Q: What does r²SCAN, from the Fermi surface give for Hf2GeP [P63/mmc, #194]?
A: The ⟨ħω_p⟩ is 3.86 eV.

Task: estimate the a calculation of effective masses (r²SCAN on HSE06's structure, without spin-orbit coupling) result for AgCuGa2Se4 [I-4, #82].
Answer: splitting between the spin-up and spin-down valence band maxima 0.00 eV and larger of the average electron and hole effective masses in r2SCAN 0.73 m_e

Task: estimate the HSE06 with spin-orbit coupling result for LaBiI2F [P-3m1].
Answer: energy gap E_g from HSE06 with spin-orbit interaction 0.48 eV and topologically nontrivial band gap calculated with HSE06 0.48 eV

Q: What does r²SCAN, from the optical spectrum give for ThNiSi [I41md]?
A: The intraband plasma frequency is 2.98 eV.

Task: estimate the optB86b-vdW result for TlAuCl4 [C2/c].
Answer: cell volume per atom 28 Å^3/atom
In the lab, TlAuCl4 (C2/c) shows a volume of 28.26 Å³/atom (diffraction).

Task: estimate the r2SCAN result for Ca3Hg4Po [R-3m].
Answer: E_form -0.8 eV atom⁻¹

Q: What does HSE06 give for YCu2ScTe4 [P2/m]?
A: The computed band gap is 0.6 eV.

Task: estimate the r²SCAN+rVV10 result for NaSnAs [P63mc].
Answer: E_form -0.4 eV atom⁻¹

Task: estimate the r²SCAN+rVV10 result for Li2Tl2SiTe4 [Ibam, #72].
Answer: computed band gap 1.0 eV

Q: What does r2SCAN give for Li3ReO5 [P-1, #2]?
A: The cell volume per atom is 10 Å^3/atom.

Q: What does HSE06 give for trigonal Tl2MoO4?
A: The computed band gap is 4.1 eV.

Task: estimate the r²SCAN+rVV10 result for ZrOF2·6H2O [P2/m].
Answer: magnetic moment 0.0 μB/atom

Q: What does strained cells' levels (r²SCAN, without spin-orbit coupling) give for Cu3TaPdTe4 [P-43m, #215] (temperature: 300, bands: hse06, carriers: holes, doping: 19)?
A: The DP constant for holes is 1.6 eV.

Q: What does PBE give for Tl6SbI3 [Fm-3m, #225]?
A: The magnetic moment is 0.0 μB/atom.

Q: What does HSE06 give for BiTeI [F-43m, #216]?
A: The computed band gap is 2.2 eV.
When BiTeI (P3m1) is measured, the band gap is 0.38 eV.

Task: estimate the HSE06 result for Cs2PbGeBr6 [P21/m, #11].
Answer: computed band gap 3.8 eV